DFT results

Formula  Symmetry  System  Functional  Result  measured
ScTlMo2O8  #164  -  GGA-PBEsol  directionally averaged hole effective mass (harmonic mean) 1.191 m_0  -
NaCl-type lanthanum monoselenide  -  -  WC  density of states within about 0.2 eV of the Fermi energy 0.573 states/eV per atom; mean Fermi speed 7.194 10⁵ m/s  -
In2GaAlO6  #8  -  r²SCAN  directionally averaged hole effective mass (harmonic mean) 2.829 m_0  -
SnCd3Se3Te  Pm  on the lattice of SnGe3Se3Te  rev-vdW-DF2  density of states within about 0.2 eV of the Fermi energy 0.114 states/eV per atom  -
double perovskite Cs2KInF6  -  [110]–[001] shear strain: +4.5%  PET-MAD-S 1.6 (machine-learned potential)  strain-induced change in total energy 1.474 meV per atom; shear component of the stress tensor 0.539 GPa  -
CdMg2ZnS3Se  #8  +2.4% equibiaxial strain in (001)  LDA  average electron effective mass 0.17 m_0  -
Pb4SSe3  #6  under 6 GPa pressure  rev-vdW-DF2  average electron effective mass 0.10 m_0  -
KLaTi2O6  #123  +2% equibiaxial strain in (001)  LDA  unit-cell parameter a 3.864 angstrom; unit-cell parameter c 7.902 angstrom; ρ 5.207 g/cm³; nearest-neighbor distance averaged over all atoms 2.090 angstrom; min. La–1NN distance 2.645 angstrom; first-shell La bond distance (max.) 2.778 angstrom  -
PbGa5P4  #160  -  LDA  ρ 5.333 g/cm³; nearest-neighbor distance averaged over all atoms 2.365 angstrom; unit-cell parameter a 3.845 angstrom; unit-cell parameter c 49.59 angstrom; ⟨d_NN⟩ (Pb site, 4-fold coordination) 2.657 angstrom  -
HfZr5N6  #12  biaxially strained by +1.5% in the (010) plane, cell otherwise fixed  r²SCAN  nearest-neighbor distance averaged over all atoms 2.287 angstrom; min. Hf–1NN distance 2.260 angstrom; first-shell Hf bond distance (max.) 2.275 angstrom  -
TaNb3As2Sb2  #25  -  PET-OMat-S (machine-learned potential)  formation energy per atom -0.3 eV atom⁻¹  -
fcc aluminum  -  -  GGA-PBE  second-order elastic constant C44 36.05 GPa; ν_VRH 0.319; polycrystalline longitudinal elastic wave velocity v_l 6.688 km s⁻¹; transverse elastic wave velocity in the polycrystal 3.450 km s⁻¹; Debye temperature from elastic wave velocities 452.0 K  C44 28 GPa (single crystal, 300 K), Poisson's ratio 0.35 (fcc), longitudinal speed of sound 6.26 km/s (polycrystal, 293 K), transverse speed of sound 3.146 km/s (fcc, resonant ultrasound spectroscopy), Debye temperature 408 K (single crystal, from elastic constants, from literature single-crystal elastic constants)
Sc2InAlO6  #187  under 16 GPa pressure  LDA  theoretical E_g (direct) 3.337 eV  -
Zr2WHfSi4  Pm  -  PET-OMat-S (machine-learned potential)  volume per atom 17 Å³ per atom  -
Mo6PbS8  #148  +3% equibiaxial strain in (0001)  LDA  theoretical energy band gap 0.0 eV  -
cubic perovskite potassium magnesium fluoride  -  ε_[110] = +1.5%, uniaxial  GGA-PBEsol  strain-induced change in total energy 0.819 meV per atom; uniaxial normal stress (compression negative) 1.700 GPa  -